Computed values

Experimentally, CeO2 (Fm-3m) has a volume of 13.18 Å³/atom (298 K, diffraction). When CeO2 (I41/amd) is calculated with r2SCAN, the average volume per atom is 18.0 Å^3/atom.
When V4CN3 (Pm-3m) (under 7.5 GPa pressure) is calculated with PET-MAD-S 1.6 (machine-learned potential), the average volume per atom is 8.5 Å^3/atom.
When AlCd3Ni3As (Pmm2) (under 5 GPa pressure) is calculated with PBE, the average volume per atom is 15.4 Å^3/atom.
We ran SevenNet-l3i5 (machine-learned potential) on PbSnF4 (R-3m) and found that its average volume per atom is 17.3 Å^3/atom.